Calculated properties

- orthorhombic SrAg₃Al₂ (Cmcm): r²SCAN volume 21.4 Å³ per atom
- tetragonal Ti₃Rh₂Cu (P4/mmm): r²SCAN volume 14.6 Å³ per atom
- C10H6N2S3 (P21): r²SCAN+rVV10 volume 11.8 Å³ per atom; vs experiment: volume = 12.43 Å³/atom (293 K, diffraction)
- hexagonal Sr₂Au₃Zn₆ (P6̄2m): r²SCAN volume 20.6 Å³ per atom
- monoclinic Zr₂Cr₄Fe₃C₃ (C2/c): r²SCAN volume 11.9 Å³ per atom
- tetragonal CaRhSn₅ (P4/mmm): r²SCAN volume 24.3 Å³ per atom
- orthorhombic Na₂ZnSn₂S₆ (Fdd2): r²SCAN+rVV10 volume 25.1 Å³ per atom; vs experiment: volume = 25.28 Å³/atom (293 K, diffraction)
- orthorhombic Rb₂VF₆ (Immm): r²SCAN+U volume 17.2 Å³ per atom
- AgCo2Br6 (C2/c): r²SCAN+U+rVV10 volume 27.7 Å³ per atom
- cubic Co₂As (Fm3̄m): r²SCAN volume 12.6 Å³ per atom; vs experiment: Co2As (P-62m): volume = 12.40 Å³/atom (diffraction)
- CaLaSn2 (Amm2): r²SCAN volume 31.2 Å³ per atom
- cubic HfRhPdAl (F4̄3m): r²SCAN volume 15.8 Å³ per atom